{"compound": "tetragonal HgNbTi2", "space_group": "P4/mmm", "method": "r²SCAN", "net spin moment [Bohr magnetons per atom]": 0.00}
{"compound": "cubic V3Fe7Ca6O24", "space_group": "I-43d", "method": "r2SCAN+U", "net spin moment [Bohr magnetons per atom]": 0.12, "measured": "Ca3Fe2(Fe1.5V1.5)O12 (alloy, garnet, Ia-3d): saturation moment per atom 0.115 μB (ceramic, extrapolated to 0 K)"}
{"compound": "O3-ScNaO2", "space_group": "R-3m", "method": "r²SCAN", "volume [A^3/atom]": 11.6, "measured": "volume 11.77 Å³/atom (diffraction)"}
{"compound": "monoclinic TiK2HF7 (001)", "space_group": "P2_1/m", "method": "r2SCAN+U+rVV10", "surface energy σ [J m-2]": 0.23}
{"compound": "orthorhombic Sc2GeP", "space_group": "Cmcm", "method": "HSE", "ρ_calc [g/cc]": 4.24, "energy above the convex hull of competing phases [meV/atom]": 8}
{"compound": "hexagonal Hf2S (10-10)", "space_group": "P6_3/mmc", "method": "r²SCAN", "WF [eV]": 4.16}
{"compound": "rhombohedral ZnCrTiP3O12", "space_group": "R3c", "method": "r2SCAN+U", "remark": "without scattering by spins", "lattice thermal conductivity along the a axis at room temperature from the Boltzmann transport equation with r2SCAN+U [W/m·K]": 2.22, "r2SCAN+U phonon thermal conductivity in the b direction at room temperature from the Boltzmann transport equation [W/m·K]": 2.22, "phonon thermal conductivity in the c direction at room temperature from the BTE with r2SCAN+U force constants [W/m·K]": 1.97, "largest eigenvalue of κ_lat (r2SCAN+U, phonon BTE, T = 300 K) [W/m·K]": 2.22, "average lattice thermal conductivity of the isotopically pure crystal at room temperature (BTE, r2SCAN+U) [W/m·K]": 2.15}
{"compound": "rhombohedral InSiSe3", "space_group": "R-3", "method": "r2SCAN+rVV10", "volume [A^3/atom]": 25.0}
{"compound": "orthorhombic CuYBaTe3", "space_group": "Cmcm", "method": "HSE", "calculated minimum direct band gap [eV]": 1.52}
{"compound": "triclinic TaTe4I", "space_group": "P-1", "method": "r2SCAN with independent particles and HSE06's gap, where absorption reaches 1 per μm", "absorption onset (α = 1 μm⁻¹) [eV]": 0.82}
{"compound": "InNb2S4", "space_group": "Imm2", "method": "r²SCAN", "volume [A^3/atom]": 22.2}
{"compound": "BaSn3S4", "space_group": "P21/c", "system": "temperature: 900, bands: hse06, carriers: holes, doping: 19", "method": "strained cells' levels (r2SCAN, without spin-orbit coupling)", "hole deformation potential [eV]": 1.0}
{"compound": "Na2Sr2Ag15", "space_group": "R-3m", "method": "r²SCAN", "ratio of the two largest principal plasma energies (smaller/larger)": 0.91, "flat-surface solar absorptance [%]": 18, "visible light transmittance of a film 200 nm thick [%]": 0.00, "LSPR quality factor −ε′/ε″ (λ = 555 nm)": 3.08, "R(555 nm) [%]": 85, "difference in %R between polarizations (λ = 555 nm) [points]": 11}
{"compound": "ZnIn2GeN4", "space_group": "Pmn21", "system": "temperature: 600, bands: hse06, carriers: electrons, doping: 19", "method": "strained cells' stresses (r2SCAN)", "longitudinal elastic stiffness given to AMSET [GPa]": 254}
{"compound": "Tb2Rh6Si", "space_group": "Fm-3m", "system": "(211) surface", "method": "r²SCAN", "WF [eV]": 4.09}
{"compound": "CsBiZnTe3", "space_group": "Cmcm", "method": "r2SCAN+rVV10", "compression modulus [GPa]": 22}
{"compound": "schafarzikite-type MnSb2O4", "method": "r2SCAN+U", "compression modulus [GPa]": 47}
{"compound": "orthorhombic AlSiCN", "space_group": "Pmn2_1", "method": "HSE", "volume [A^3/atom]": 10.3}
{"compound": "rhombohedral InBiSe3", "space_group": "R3m", "method": "r2SCAN+rVV10", "compression modulus [GPa]": 35}
{"compound": "HfSnO4", "space_group": "P2/c", "method": "DD-RSH-CAM with spin-orbit coupling", "calculated excess of the smallest direct bandgap over the fundamental bandgap at the DD-RSH-CAM level [eV]": 0.04}
{"compound": "monoclinic Cr3Cs2Te6", "space_group": "C2/m", "method": "r²SCAN", "volume [A^3/atom]": 34.2}
{"compound": "Rh2O3", "space_group": "R-3c", "method": "r²SCAN", "net spin moment [Bohr magnetons per atom]": 0.00}
{"compound": "Y2MgN", "space_group": "P63/mmc", "method": "r²SCAN", "remark": "the magnetic order is undecided", "maximum magnetic moment on an individual atom [μB]": 0.12, "magnetisation μ_0M [T]": 0.13, "magnitude of the spin polarisation of the Fermi-level density of states [%]": 8}
{"compound": "cubic WAg2O4", "system": "gap: HSE06, wavelength: 589, thickness: 500", "method": "r2SCAN with independent particles and HSE06's gap, where absorption reaches 1 per μm", "remark": "0.93 eV above the gap", "absorption onset (α = 1 μm⁻¹) [eV]": 4.29}